| crystal | symmetry | case | theory | result | experimental value |
|---|---|---|---|---|---|
| SnO2 | P3221 | on the lattice of TiO2 | MACE-MPA-0 (machine-learned potential) | stiffness matrix element C44 5.47 GPa; Hill-averaged Poisson ratio 0.221; polycrystalline longitudinal sound velocity 1.688 km/s; S-wave velocity of the polycrystalline material 1.010 km/s; Debye temperature from elastic constants 123.2 K | unstrained SnO2 (P42/mnm): Poisson's ratio 0.29 (single crystal, Voigt-Reuss-Hill average of ultrasonic elastic constants), Debye temperature 570 K; unstrained SnO2 (rutile, P42/mnm): longitudinal speed of sound 7.14 km/s (polycrystal), transverse speed of sound 3.84 km/s |
| GeSi5 | I-4m2 | - | SevenNet-0 (machine-learned potential) | volume per atom 20.9 A^3/atom | - |
| Pr2Co12P7 | P-6 | - | DFT (PBE) | formation energy from the elements -0.74 eV atom⁻¹ | - |
| delafossite CuInO2 | R-3m | under uniaxial strain of -3% in the [0001] direction, other dimensions fixed | PET-OMat-S+D3(BJ) (machine-learned potential) | strain energy per atom 12.93 meV/atom; uniaxial stress (+ tensile, − compressive) -10.29 GPa | - |